crystal & symmetry & case & method & remark & result & experiment \\
\hline
WC-type MoN & - & - & DFT-PBEsol & doubtful: it includes the strain energy of another functional's geometry & E_form -0.73 eV per atom & MoN (phase not stated): formation enthalpy -17 kcal/mol \\
NbWS2Se2 & P3m1 & - & PBE+D3(BJ) & - & lattice constant a 3.286 Å; lattice constant c 12.35 Å & - \\
Ti2CuAl & P4/mmm & neutral B interstitial, 32-atom cell, from the pure elements & MACE-MPA-0 (machine-learned potential) & - & E_form 0.04 eV & - \\
AlTaO4 & C2/m & (100) surface plane, 17.4 Å slab & DFT-PBE & - & electron affinity χ 3.83 eV & - \\
Hf5Zr2N7 & R-3m & C_N (site 4 of 4), 4.76% C doping & vdW-DF-C09 & - & average DOS within approximately ±0.4 eV of the Fermi level 0.295 states/eV per atom & - \\
ScAlN2 & P3m1 & O_N (next to 3 Al and 1 Sc), 1 of 18 replaced & DFT-PBE & - & lattice constant a 3.329 Å; lattice constant c 5.269 Å; avg. dopant–NN distance (4 neighbors) 2.104 Å; change in cell volume per atom 0.506 % & - \\
CdZn2O3 & P63mc & - & HSE06@PBE & - & theoretical maximum bandgap in the neighbourhood of the Fermi energy 1.657 eV; theoretical E_LUMO − E_HOMO 1.657 eV & - \\
ZrO2 & Ccce & N substituting for O, under -3.6% of biaxial strain in the (110) plane, 1 in 16 & DFT-PBE & - & lattice constant a 4.939 Å; lattice constant b 5.204 Å; lattice constant c 5.090 Å; avg. dopant–NN distance (10 neighbors) 2.426 Å; change in cell volume per atom 0.562 % & - \\
In2CTe & R3m & (11-20) surface plane, 7.9 Å slab & WC & - & theoretical minimum vertical band gap 0.793 eV & - \\
MgTiO3 & C2/m & - & DFT-PBE & - & E_form -2.91 eV per atom & MgTiO3 (R-3): formation enthalpy -1572 kJ/mol (powder, 298 K, quoted from thermochemical tables) \\
δ-GaSe & - & sheet, 2 layers thick & SevenNet-0+D3(BJ) (machine-learned potential) & - & cleavage energy E_cl 0.31 J m⁻² & - \\
WSSe & R3m & sheet, 1 layer & PBE+D3(BJ) & - & cleavage energy E_cl 0.58 J m⁻² & - \\
TiTa7Al2C6 & P3m1 & N substituting for C (site 2 of 6), 16.7% N & DFT (LDA) & - & average DOS within approximately ±0.4 eV of the Fermi level 0.354 states/eV per atom & - \\
Hf2Pd & I4/mmm & neutral Hf vacancy, 27-atom cell, Hf-rich & DFT-r2SCAN & - & E_form 3.59 eV & - \\
wurtzite AlN & - & neutral V_Al, 48 atoms per supercell & DFT-PBEsol & - & total spin moment m_s of the cell 3 μ_B; maximum local spin moment 0.432 μ_B & - \\
YAl2Ge2 & P-3m1 & (11-20) surface, 8.5 Å film & DFT-PBEsol & - & specific surface energy 1.10 J m⁻² & - \\
NbNO & I41md & (110) surface plane, 7.0 Å slab & DFT-PBE & - & specific surface energy 1.32 J m⁻² & - \\
GaTeCl & Pnnm & sheet, 2 layers & r²SCAN+D3(BJ) & - & average nearest-neighbour interatomic distance 2.330 Å; separation of the outermost nuclei along the surface normal 12.49 Å; mean layer spacing 7.275 Å & - \\
TiNiSi2 & Pmn21 & (100) surface plane, 5.7 Å slab & DFT-PBE & - & specific surface energy 1.41 J m⁻² & - \\
fcc Cu & - & neutral V_Cu, 27 atoms per supercell & DFT-PBEsol & - & average DOS within approximately ±0.4 eV of the Fermi level 0.306 states/eV per atom & - \\
LiP5 & Pna21 & (100) surface, 10.5 Å film & DFT-HSE06 & - & theoretical band gap 1.28 eV & - \\
Mg2SO & P4/mmm & - & B3LYP & - & theoretical band gap 4.83 eV & - \\
RuPtGeSi & P21 & (001) surface plane, 9.9 Å slab & DFT-r2SCAN & - & average nearest-neighbour interatomic distance 2.372 Å; vertical distance between the film's topmost and bottommost nuclei 9.389 Å; min. internuclear distance 2.292 Å & - \\
AlBSb2 & R3m & (11-20) surface plane, 8.0 Å slab & DFT-r2SCAN & - & IP 4.94 eV & - \\